MS2-LiB in P6₃/mmc
functional: isotropic Eliashberg theory in PBEsol
superconducting critical temperature Tc from the isotropic Eliashberg equations: 2.2 K

Ti₃As₂Te₂ in R-3m
functional: isotropic Eliashberg theory in PBEsol
superconducting critical temperature Tc from the isotropic Eliashberg equations: 0.4 K

Ti6PtGe in Pm-3
functional: isotropic Eliashberg theory in PBEsol
superconducting critical temperature Tc from the isotropic Eliashberg equations: 3.1 K

BaCdSi in P-6m2
functional: isotropic Eliashberg theory in PBEsol
superconducting critical temperature Tc from the isotropic Eliashberg equations: 0.2 K

Heusler Ru2TiAl in Fm-3m
functional: isotropic Eliashberg theory in PBEsol
superconducting critical temperature Tc from the isotropic Eliashberg equations: 1.6 K

NaCaAl₄ in F-43m
functional: isotropic Eliashberg theory in PBEsol
superconducting critical temperature Tc from the isotropic Eliashberg equations: 4.6 K

MgNi₃B₂ in P6₂22
functional: isotropic Eliashberg theory in PBEsol
superconducting critical temperature Tc from the isotropic Eliashberg equations: 0.0 K

BaAlSi in P-6m2
functional: isotropic Eliashberg theory in PBEsol
superconducting critical temperature Tc from the isotropic Eliashberg equations: 3.6 K

α-ThSi2-type LaSi2 in I41/amd
functional: isotropic Eliashberg theory in PBEsol
superconducting critical temperature Tc from the isotropic Eliashberg equations: 2.2 K
experiment: superconducting temperature 2.3 K (from the heat capacity)

rock-salt TiN in Fm-3m
functional: isotropic Eliashberg theory in PBEsol
superconducting critical temperature Tc from the isotropic Eliashberg equations: 8.6 K
experiment: superconducting temperature 5 K

NiAs-type TiAs in P6₃/mmc
functional: isotropic Eliashberg theory in PBEsol
superconducting critical temperature Tc from the isotropic Eliashberg equations: 0.0 K

PaRh₆As₄ in P-6m2
functional: isotropic Eliashberg theory in PBEsol
superconducting critical temperature Tc from the isotropic Eliashberg equations: 1.8 K